Simulation summary

Ba₃Nb₄O₁₂ (Im3̄m, no. 229), Sr incorporated on the Ba sublattice, 1 of 6 replaced | r2SCAN | lattice parameter along the a axis: 8.086 Å | doped-site bond distance d_avg, averaged over the 12 nearest neighbours: 2.812 Å | atomic volume change ΔΩ/Ω_0: -0.639 %
In2Al2P3Sb (Cm) | HSE06 | lattice parameter along the a axis: 13.64 Å | unit-cell edge length b: 4.113 Å | c: 7.194 Å | density ρ: 4.166 g/cm3 | mean NN distance: 2.462 Å | mean P–neighbor distance (4 nearest neighbors): 2.478 Å
Y₈ZnTe₄Se₃ (R3̄m, no. 166) | r2SCAN | lattice parameter along the a axis: 8.406 Å | c: 21.11 Å
monazite-type LaAsO₄ (P2₁/c, no. 14) | HSE06 | lattice parameter along the a axis: 6.781 Å | unit-cell edge length b: 7.236 Å | c: 8.427 Å | conventional unit-cell parameter β: 126.2 degrees [experimental value: b = 7.21 Å (X-ray diffraction, on the paper's own axes)]
MgCN₂ (R3̄m, no. 166), Ca incorporated on the Mg sublattice, 1 of 16 replaced | r2SCAN | lattice parameter along the a axis: 3.290 Å | c: 14.16 Å | doped-site bond distance d_avg, averaged over the 6 nearest neighbours: 2.382 Å | atomic volume change ΔΩ/Ω_0: 1.873 %
Pb₃Ga₃Ge₂SbO₁₄ (P321, no. 150) | HSE06 | lattice parameter along the a axis: 8.482 Å | c: 5.130 Å
Ba2MgAs2 (Ibam) | r2SCAN | lattice parameter along the a axis: 7.177 Å | unit-cell edge length b: 13.47 Å | c: 6.654 Å
AuNi₃Sn₃ (Cm, no. 8) | r2SCAN | lattice parameter along the a axis: 12.05 Å | unit-cell edge length b: 4.026 Å | c: 5.244 Å | density ρ: 10.03 g/cm3 | mean NN distance: 2.570 Å | conventional unit-cell parameter β: 108.4 degrees
K₂ZrF₆ (C2/c, no. 15) | HSE06 | lattice parameter along the a axis: 6.594 Å | unit-cell edge length b: 11.55 Å | c: 6.997 Å | density ρ: 3.533 g/cm3 | mean NN distance: 2.218 Å | conventional unit-cell parameter β: 90.02 degrees [experimental value: a = 6.566, b = 11.444, c = 6.942 Å (295 K, synchrotron powder X-ray diffraction, on the paper's own axes), density 3.48 g/cm³ (monoclinic, 293 K)]
A15 Mo₃Si (Pm3̄n, no. 223), W incorporated on the Mo sublattice, 1 of 24 replaced | r2SCAN | lattice parameter along the a axis: 4.886 Å | doped-site bond distance d_avg, averaged over the 14 nearest neighbours: 2.838 Å | atomic volume change ΔΩ/Ω_0: 0.077 %
Al2NP (Pmc21), As substituting for N, 1 in 16 | r2SCAN | lattice parameter along the a axis: 3.498 Å | unit-cell edge length b: 6.092 Å | c: 5.673 Å | doped-site bond distance d_avg, averaged over the 4 nearest neighbours: 2.360 Å | atomic volume change ΔΩ/Ω_0: 2.466 %
CsKSe₅ (Cm, no. 8) | PBEsol | lattice parameter along the a axis: 10.88 Å | unit-cell edge length b: 8.572 Å | c: 5.155 Å
RuO2 (P42/mnm), N substituting for O, 12.5% N | r2SCAN | lattice parameter along the a axis: 4.562 Å | c: 3.025 Å | doped-site bond distance d_avg, averaged over the 3 nearest neighbours: 1.893 Å | atomic volume change ΔΩ/Ω_0: 0.623 %
Nb₈V₂Mo (C2/m, no. 12) | r2SCAN | lattice parameter along the a axis: 15.21 Å | unit-cell edge length b: 4.565 Å | c: 5.369 Å | density ρ: 8.383 g/cm3 | mean NN distance: 2.725 Å | conventional unit-cell parameter β: 90.20 degrees
RhCo4 (P-6m2), Ru substituting for Rh, 25% Ru | r2SCAN | lattice parameter along the a axis: 2.557 Å | c: 20.30 Å | doped-site bond distance d_avg, averaged over the 12 nearest neighbours: 2.569 Å | atomic volume change ΔΩ/Ω_0: -0.145 %
L12 VPd₃, Mg incorporated on the Pd sublattice, 1 of 24 replaced | r2SCAN | lattice parameter along the a axis: 3.890 Å | doped-site bond distance d_avg, averaged over the 12 nearest neighbours: 2.769 Å | atomic volume change ΔΩ/Ω_0: 0.648 %